First-principles data

Hf2NbPt in Fm-3m, no. 225 was studied in HSEsol, where its theoretical energy gap equals 0.00 eV.
Within DFT-PBEsol, KN3 in R-3m, no. 166 is found to have a static relative permittivity of 4.5. When KN3 (I4/mcm) is measured, the static permittivity is 6.9.
In2SnBi2 in C2/m, no. 12 (+0.5% (100) biaxial strain) was studied in DFT-HSE06, where its theoretical energy gap equals 0.00 eV.
TaPO in P21/c, no. 14 was studied in DFT-PBEsol, where its atomic volume equals 13.9 Å³/atom.
Li2CdSiSe2Te2 in Fmm2, no. 42 was studied in DFT-PBEsol, where its theoretical direct gap Eg,dir equals 0.902 eV.
Within optPBE-vdW, Mo2GaC in R3m is found to have a minimum optical phonon frequency ω_min at the Γ point (imaginary modes negative) of 109.9 cm⁻¹.
TaRh in P4/mmm, no. 123 (with the lattice vectors of TaPt) was studied in DFT-r2SCAN, where its mean nearest-neighbour (NN) spacing equals 2.806 Å and its ⟨dNN⟩ (Rh site, 12-fold coordination) equals 2.839 Å.
BaRuF6 in R-3m, no. 166 was studied in DFT-r2SCAN, where its formation enthalpy equals -2.91 eV atom⁻¹.
Al5B2P2As5 in R3m, no. 160 was studied in DFT-r2SCAN, where its theoretical direct gap Eg,dir equals 0.629 eV.
ScAlN2 in P3m1, no. 156 (+2% biaxial strain parallel to (11-20), zero out-of-plane strain) was studied in RS-DDH, where its theoretical energy gap equals 4.30 eV.
Within revM06, MgCd5S2Te4 in P3m1, no. 156 (P = 6 GPa) is found to have an atomic volume of 28.3 Å³/atom.
Within DFT (LDA), Cu2HgGeTe2SSe in Cm, no. 8 (-1.2% [001] uniaxial strain) is found to have an atomic volume of 23.9 Å³/atom.
Within PET-OMAD-S+D3(BJ) (machine-learned potential), Mg3AlGaSe6 in R3m, no. 160 (+1.5% [1-100] uniaxial strain) is found to have an atomic volume of 23.4 Å³/atom.
ScNb2Al4 in I4/mmm, no. 139 was studied in DFT-PBEsol, where its minimum optical phonon frequency ω_min at the Γ point (imaginary modes negative) equals 136.6 cm⁻¹, its phonon-induced electrical resistivity parallel to the basal plane at room temperature equals 27.81 μΩ-cm, its e-ph resistivity at room temperature (I ∥ c) equals 20.97 μΩ-cm, its electron-phonon coupling parameter equals 0.282 and its 300 K electron mean free path equals 7.981 nm.
InAlAsSb in Pmm2, no. 25 was studied in DFT-r2SCAN, where its minimum optical phonon frequency ω_min at the Γ point (imaginary modes negative) equals 37.03 cm⁻¹.
Ca2LaTaO6 in R-3, no. 148 (-0.8% (0001) biaxial strain) was studied in DFT-PBEsol, where its static relative permittivity equals 28.7. Experiment gives unstrained Ca2LaTaO6 (P21/c) a static permittivity of 23 (ceramic, at microwave frequency).
Pt2B in P63/mmc, no. 194 was studied in DFT-r2SCAN, where its formation enthalpy equals -0.19 eV atom⁻¹.
Within DFT-r2SCAN, MgCd3TeS3 in Cm is found to have a hole effective mass (harmonic mean over directions) of 0.414 m_e, a highest Γ-point phonon frequency of the simulation cell of 335.6 cm⁻¹ and a ΔH_mix relative to MgCd3Te4 (I-42m) and MgCd3S4 (I-42m) of 23.98 meV/atom.
RuAl3 in Pm-3n, no. 223 was studied in DFT-r2SCAN, where its atomic volume equals 14.4 Å³/atom.
Mg2CuInSe4 in Cm was studied in DFT-HSE06, where its theoretical energy gap equals 1.04 eV.
Within AM05, hexagonal Pd2Si is found to have an electronic density of states near the Fermi level (within about 0.2 eV) of 0.207 states/eV per atom.
SrAg4Sb2 in R-3m was studied in DFT-HSE06, where its atomic volume equals 23.8 Å³/atom. Measurements on SrAg4Sb2 (R-3m) find a volume of 23.19 Å³/atom (295 K, diffraction).
Sc4P3S in Pm-3m was studied in DFT-PBEsol, where its theoretical energy gap equals 0.00 eV.
Within DFT (LDA), GaSb3Se4Te2 in R3m is found to have an atomic volume of 25.8 Å³/atom.
Within DFT-r2SCAN, BaIr in R-3m, no. 166 is found to have a formation enthalpy of -0.28 eV atom⁻¹.
InGaSe3 in Cc, no. 9 was studied in PET-OMat-S (machine-learned potential), where its bulk modulus equals 21 GPa.
Within MACE-MPA-0 (machine-learned potential), Ba2AuN in R-3m is found to have a minimum optical phonon frequency ω_min at the Γ point (imaginary modes negative) of 53.54 cm⁻¹.
BaN2 in I4/mmm, no. 139 was studied in DFT-r2SCAN, where its density equals 4.965 g cm⁻³, its mean nearest-neighbour (NN) spacing equals 1.717 Å, its unit-cell parameter a equals 4.087 Å, its unit-cell parameter c equals 6.620 Å and its ⟨dNN⟩ (Ba site, 10-fold coordination) equals 2.903 Å.
Within DFT-PBEsol, Sn2Hg3Se2Te3 in R3m, no. 160 is found to have an electronic density of states near the Fermi level (within about 0.2 eV) of 0.323 states/eV per atom.
Within DFT (LDA), WAu in Cmme, no. 67 is found to have an atomic volume of 16.1 Å³/atom.
Sr3Lu2Ag2O5Se2 in I4/mmm, no. 139 was studied in DFT-PBEsol, where its atomic volume equals 17.8 Å³/atom.
Ga3AlP3Sb in R3m, no. 160 was studied in PET-OMat-S (machine-learned potential), where its bulk modulus equals 65 GPa.